Computed values

rev-vdW-DF2 gives trigonal Ag₂PbPI [P3m1, trigonal] an elastic modulus C13 of 29.23 GPa, an elastic modulus C33 of 56.94 GPa, an elastic modulus C44 of 15.70 GPa, a ν_VRH of 0.332, a polycrystalline longitudinal elastic wave velocity vl of 2.919 km s⁻¹ and a transverse sound velocity vt of the polycrystalline aggregate of 1.463 km s⁻¹.
PBE gives hexagonal NaAuHg [P6̄m2, hexagonal] an elastic modulus C13 of 22.60 GPa, an elastic modulus C33 of 18.46 GPa, an elastic modulus C44 of 9.25 GPa, a ν_VRH of 0.354, a polycrystalline longitudinal elastic wave velocity vl of 2.038 km s⁻¹ and a transverse sound velocity vt of the polycrystalline aggregate of 0.970 km s⁻¹.
PBE+D3(BJ) gives trigonal TiS₂ (titanium disulphide) [P3̄m1, trigonal] an elastic modulus C13 of 11.60 GPa, an elastic modulus C33 of 58.24 GPa, an elastic modulus C44 of 20.70 GPa and a ν_VRH of 0.192.
PBE predicts that trigonal ScGa₂Al₃N₆ [P3m1, trigonal] has an elastic modulus C13 of 96.33 GPa, an elastic modulus C33 of 322.1 GPa, an elastic modulus C44 of 66.52 GPa, a ν_VRH of 0.284, a polycrystalline longitudinal elastic wave velocity vl of 8.369 km s⁻¹ and a transverse sound velocity vt of the polycrystalline aggregate of 4.600 km s⁻¹.
PBEsol predicts that tetragonal KNa₂AsO₄ [I4̄2m, tetragonal] (on the lattice of KAg2AsO4) has an elastic modulus C13 of 26.33 GPa, an elastic modulus C33 of 58.09 GPa, an elastic modulus C44 of 22.01 GPa, a ν_VRH of 0.274, a polycrystalline longitudinal elastic wave velocity vl of 4.777 km s⁻¹ and a transverse sound velocity vt of the polycrystalline aggregate of 2.664 km s⁻¹.
Measurements on NiAl (Pm-3m) find a Poisson's ratio of 0.307. AM05 gives rhombohedral NiAl (nickel monoaluminide) [R3̄m, rhombohedral] (started as CuPt type) an elastic modulus C13 of 90.12 GPa, an elastic modulus C33 of 363.7 GPa, an elastic modulus C44 of 72.42 GPa, a ν_VRH of 0.306, a polycrystalline longitudinal elastic wave velocity vl of 6.587 km s⁻¹ and a transverse sound velocity vt of the polycrystalline aggregate of 3.480 km s⁻¹.
GFN1-xTB (tight binding) gives TiSi3C4 [P3m1] an elastic modulus C13 of 97.74 GPa, an elastic modulus C33 of 336.7 GPa and an elastic modulus C44 of 61.61 GPa.
rev-vdW-DF2 predicts that 1T-TiSSe has an elastic modulus C13 of 12.42 GPa, an elastic modulus C33 of 44.51 GPa and an elastic modulus C44 of 15.35 GPa.
LDA predicts that rhombohedral AlGaS₃ [R32, rhombohedral] has an elastic modulus C13 of 60.67 GPa, an elastic modulus C33 of 176.4 GPa, an elastic modulus C44 of 38.11 GPa, a ν_VRH of 0.305, a polycrystalline longitudinal elastic wave velocity vl of 6.674 km s⁻¹ and a transverse sound velocity vt of the polycrystalline aggregate of 3.532 km s⁻¹.
PBEsol gives tetragonal ScAlP₂ [P4/mmm, tetragonal] an elastic modulus C13 of 44.93 GPa, an elastic modulus C33 of 197.5 GPa, an elastic modulus C44 of 35.10 GPa, a ν_VRH of 0.263, a polycrystalline longitudinal elastic wave velocity vl of 7.423 km s⁻¹ and a transverse sound velocity vt of the polycrystalline aggregate of 4.211 km s⁻¹.
PBEsol gives tetragonal HfNbC₂ [P4/mmm, tetragonal] an elastic modulus C13 of 119.0 GPa, an elastic modulus C33 of 632.3 GPa, an elastic modulus C44 of 181.1 GPa, a ν_VRH of 0.210, a polycrystalline longitudinal elastic wave velocity vl of 7.294 km s⁻¹ and a transverse sound velocity vt of the polycrystalline aggregate of 4.420 km s⁻¹.
PBE+D3(BJ) predicts that 1T-TaS2 [P-3m1] has an elastic modulus C13 of 12.73 GPa, an elastic modulus C33 of 62.92 GPa and an elastic modulus C44 of 22.01 GPa.
PBEsol predicts that tetragonal Mo₂RuCo [P4/mmm, tetragonal] has an elastic modulus C13 of 227.0 GPa, an elastic modulus C33 of 434.8 GPa, an elastic modulus C44 of 161.3 GPa, a ν_VRH of 0.308, a polycrystalline longitudinal elastic wave velocity vl of 6.525 km s⁻¹ and a transverse sound velocity vt of the polycrystalline aggregate of 3.439 km s⁻¹.
r²SCAN gives AlB2-type VB2 [P6/mmm] an elastic modulus C13 of 125.6 GPa, an elastic modulus C33 of 512.5 GPa, an elastic modulus C44 of 231.8 GPa, a ν_VRH of 0.167, a polycrystalline longitudinal elastic wave velocity vl of 11.10 km s⁻¹ and a transverse sound velocity vt of the polycrystalline aggregate of 7.020 km s⁻¹.
r²SCAN gives Lu2Si3N4O3 [P-421m] an elastic modulus C13 of 85.98 GPa, an elastic modulus C33 of 308.9 GPa, an elastic modulus C44 of 84.33 GPa, a ν_VRH of 0.255, a polycrystalline longitudinal elastic wave velocity vl of 6.901 km s⁻¹ and a transverse sound velocity vt of the polycrystalline aggregate of 3.956 km s⁻¹.
PBE+D3(BJ) gives trigonal ordered In₀.₅Ga₀.₅S₀.₂₅Se₀.₇₅ [P3m1, trigonal] an elastic modulus C13 of 12.55 GPa, an elastic modulus C33 of 36.59 GPa, an elastic modulus C44 of 9.53 GPa and a ν_VRH of 0.262.